Simulation summary

At the LDA (VWN) level, Ni₂PdSi₄ (space group Cm, monoclinic) shows an average DOS within approximately ±0.4 eV of the Fermi level of 0.347 states/eV per atom.
According to PBEsol+DMFT, MnAl (space group Pm3̄m, cubic) has a maximum long-time d-shell magnetic moment in the paramagnetic phase of 2.480 μB and a maximum instantaneous local moment of a d shell of 2.913 μB.
According to r2SCAN meta-GGA, the Sc_La⁰ defect in LaScZn₄ (space group F4̄3m, cubic) (24 atoms per supercell, pure elements as reference) has a ΔEf of -0.02 eV.
According to r2SCAN meta-GGA, the Va_Te⁰ defect (site 3 of 3) in a sheet of Ta₂Te₃ (30-atom host supercell, Ta-rich regime) has a ΔEf of 2.17 eV.
According to r2SCAN meta-GGA, the Bi_S defect in Ag₃AsS₄ (space group I4̄2m, tetragonal) (1/32 substitution) has a total spin moment per cell of 1 μB and a highest spin magnetic moment among all atomic sites of 0.264 μB.
According to HSE06 hybrid DFT, the (001) surface plane of UMoC₂ (space group Pnma, orthorhombic) (16.5 Å thick layer) has an average DOS within approximately ±0.2 eV of the Fermi level of 0.427 states/eV per atom.
At the HSE06 hybrid DFT level, Th₃N₄ (space group R3̄m, rhombohedral) shows a calculated largest spacing between adjacent energy levels near the Fermi level of 2.386 eV and a calculated E_gap (HOMO-LUMO) of 2.386 eV. Experimentally, Th3N4 (R-3m) has a band gap of 1.7 eV.
According to r2SCAN meta-GGA, the Mo_Sc defect (next to 3 Si and 3 Te) in Sc₈Si₃Te₄Se (space group R3̄m, rhombohedral) (1/16 substitution) has a cell parameter a of 7.941 Å, a length of lattice vector c of 19.97 Å, a ⟨dNN⟩ (dopant site, 6-fold coordination) of 2.775 Å and a ΔV_atom/V_atom of -1.439 %.
At the PET-MAD-S 1.6 (machine-learned potential) level, the (100) surface of Cd5S3Se2 (space group Immm) (7.7 Å film) shows a specific surface energy of 0.64 J/m2.
At the DFT (PBEsol) level, Bi substituting for Ge (next to 5 Ge, 2 Mo and 3 W) in WMo4Ge10 (space group Fmmm) (1 in 30) shows an energy of substitution of 2.42 eV.
According to rev-vdW-DF2, a 2D sheet of Sc₂BiSbTe₆ (space group Pm, monoclinic) (number of layers: 1) (remark: doubtful) has an E_vac − E_VBM of 5.93 eV.
At the HSE06 hybrid DFT level, Cr3GaN (space group R-3m) shows an average DOS within approximately ±0.4 eV of the Fermi level of 0.589 states/eV per atom.
At the DFT (PBEsol) level, the (010) surface plane of Sc₃Mn₂PdGe₃ (space group Amm2, orthorhombic) (16.9 Å thick layer) (remark: not the ground state) shows an average DOS within approximately ±0.2 eV of the Fermi level of 0.824 states/eV per atom, a degree of spin polarisation around EF of -26.48 % and a highest spin magnetic moment among all atomic sites of 3.170 μB.
At the M05 level, Pb substituting for Ge in Ge3Si3N8 (space group P-6) (1 in 6) shows a calculated largest spacing between adjacent energy levels near the Fermi level of 4.993 eV and a calculated E_gap (HOMO-LUMO) of 4.993 eV.
At the DFT-LDA level, the Se_Ge⁰ defect in Ni₃GeSe₄ (space group I4̄2m, tetragonal) (supercell of 32 atoms) shows an average DOS within approximately ±0.4 eV of the Fermi level of 0.770 states/eV per atom.
At the SCAN+rVV10 level, L12 TaCo₃ shows an average DOS within approximately ±0.4 eV of the Fermi level of 0.763 states/eV per atom.